Calculated properties

| formula | space group | case | expt. | method | remark | result |
|---|---|---|---|---|---|---|
| Al5Ni2RuTi2 | P4/mmm, #123 | (110) surface, 8.2 Å thick film | - | r2SCAN | - | WF 4.46 eV |
| WNb2Si6 | C222, #21 | - | - | MS1 | - | N(E) within ~0.4 eV of E_F 0.295 states/eV per atom |
| ZnSr2PAs | Cmc21, #36 | (100) surface, 8.4 Å thick film | - | HISS | doubtful: it includes the strain energy of another functional's geometry | surface energy per unit area 0.93 J/m^2 |
| Te4O9 | R-3 | Al substituting for Te (6-fold site), 1 in 8 | - | r2SCAN+rVV10 | - | total magnetization of the cell 0.999 Bohr magnetons; maximum atom-resolved spin moment 0.203 Bohr magnetons |
| GeSeTe | C2/m, #12 | 2D form, 2 monolayers | - | HSE06+D3(BJ) | - | calculated band-gap energy 0.00 eV |
| PbCsAs | R3m, #160 | (010) surface, 19.6 Å thick film | - | LDA | - | ionization potential (IP) 2.98 eV |
| normal spinel magnesium orthostannate | - | - | - | rigid-ion Morse (force field) | - | modulus of rigidity (Hill average) 49.04 GPa; modulus of elasticity (Hill average) 132.5 GPa; single-crystal elastic constant C11 173.5 GPa; single-crystal elastic constant C12 135.9 GPa; single-crystal elastic constant C44 91.14 GPa; ν (Hill average) 0.351 |
| Sc3Mg5 | Cmmm, #65 | Mn atom occupying a Sc lattice site (14-fold site), 1-in-12 replacement | - | optPBE-vdW | doubtful: it includes the strain energy of another functional's geometry | energy of substitution 1.01 eV |
| CuIr | - | (110)-cut slab, t_film ≈ 8 Å, surface ∥ parent {110}_tet, Ni replacing the outermost Cu | - | BEEF-vdW | - | net magnetization 0.23 Bohr magnetons per atom |
| HgSrO2 | R-3m, #166 | In atom occupying a Hg lattice site, 1-in-7 replacement | - | PBEsol | - | energy of substitution 0.25 eV |
| SnV2HfS8 | Pm, #6 | 2D form, 2 monolayers | - | r2SCAN+D3(BJ) | - | mean nearest-neighbour (NN) spacing 2.412 Å; vertical height h between the lowest and highest atoms 8.877 Å; mean interlayer distance 5.775 Å |
| Ta4C2SbAs | P-6m2 | Al substituting for As, 1 in 4 | - | r2SCAN | - | energy of substitution 1.60 eV |
| Zr2Mn2CGe2 | I4/mmm, #139 | (100) surface, 5.7 Å thick film | - | HSE03 | - | N(E) within ~0.2 eV of E_F 0.457 states/eV per atom; spin polarization P close to the Fermi level -24.94 %; maximum atom-resolved spin moment 3.957 Bohr magnetons |
| BaYPd2Ga2 | P-3m1 | - | - | r2SCAN+SOC | doubtful: it includes the strain energy of another functional's geometry | formation energy per atom -0.80 eV per atom |
| ZnFe4Ta | F-43m, #216 | neutral Zn vacancy, cell size N_atoms = 24 | - | r2SCAN | - | average outward breathing displacement of the defect's nearest neighbours -0.012 Å; max. displacement of host atoms 0.047 Å |
| ordered Cs1.5Rb0.5PdH4 | P-4, #81 | - | - | r2SCAN | - | formation energy per atom -0.35 eV per atom |
| FeTaB4 | P6/mmm, #191 | neutral Ta vacancy, cell size N_atoms = 24 | - | HSE06 | - | N(E) within ~0.4 eV of E_F 0.229 states/eV per atom |
| NiRhZrMg | F-43m, #216 | neutral Zr on the Mg site, cell size N_atoms = 32 | - | HSE06 | - | N(E) within ~0.4 eV of E_F 0.541 states/eV per atom |
| TaV2N | C2/m | (010) surface, 8.7 Å film | - | r2SCAN | - | surface energy per unit area 2.42 J/m^2 |
| Fe3NbLi4O12 | P2, #3 | - | - | HSE06 | not the ground state | calculated max. energy gap near E_F 1.119 eV; calculated energy separation between the highest filled and lowest empty states 1.119 eV; maximum atom-resolved spin moment 2.713 Bohr magnetons |
| BaLiP | P-6m2, #187 | neutral P vacancy, supercell size: 54 atoms, reference: pure elements | - | r2SCAN+D4 | - | formation enthalpy 4.08 eV |
| SnScBa2O6 | Fm-3m, #225 | neutral H interstitial, supercell size: 30 atoms, reference: pure elements | - | r2SCAN+SOC | doubtful: it includes the strain energy of another functional's geometry | formation enthalpy -1.85 eV |
| ordered Hf0.75Zr0.25S2 | R-3m, #166 | - | - | HSE06+D3 | - | excess enthalpy over a mechanical mixture of R-3m HfS2 and R-3m ZrS2 0.831 meV/atom |
| Sc6P2As3Sb | C2/m, #12 | - | - | HSE06 | - | average volume per atom 20.6 A^3/atom |
| Ru2Y2BSi2 | C2/m, #12 | Cl atom occupying a B lattice site, 1-in-4 replacement | - | PBEsol | - | N(E) within ~0.4 eV of E_F 0.485 states/eV per atom |
| AlTiSiN | P63mc | (11-20) surface, 5.7 Å film | - | PBEsol | doubtful: the cells may differ in a second way, such as a distortion that only some of them made, so their differences needn't come from the stated change | N(E) within ~0.2 eV of E_F 0.448 states/eV per atom |
| yttrium tetraboride | P4/mbm, #127 | (101) surface, 3.5 Å thick film | bulk YB4 (tetragonal, P4/mbm): band gap 0 eV (a metal, no gap) | HSE12s | - | calculated band-gap energy 0.00 eV |
| Ga3In4P2As5 | R3m, #160 | neutral As vacancy (site 4 of 5), cell size N_atoms = 42 | - | r2SCAN+D4 | doubtful: the moment doesn't fit the electron count, so bands are partly filled on this k-mesh | total magnetization of the cell 0.875 Bohr magnetons; maximum atom-resolved spin moment 0.091 Bohr magnetons |
| Ni3Pd | P4/mmm, #123 | (110) surface, 3.6 Å thick film | - | PBEsol | - | surface energy per unit area 2.26 J/m^2 |
| double perovskite CoCa2TeO6 | - | - | ordered moment 2.37 μB (for Co, 2.2 K, neutron powder diffraction) | WC | - | maximum atom-resolved spin moment 2.502 Bohr magnetons |
| stannite CdCu2SiTe4 | I-42m, #121 | Ru atom occupying a Cd lattice site, 1-in-4 replacement | - | PBEsol | doubtful | energy of substitution 2.25 eV |
| Ba2Zn4Ga3Ge | C222 | Al substituting for Ga (5-fold site), 1 in 9 | - | PET-OMAD-S (machine-learned potential) | - | energy of substitution 0.40 eV |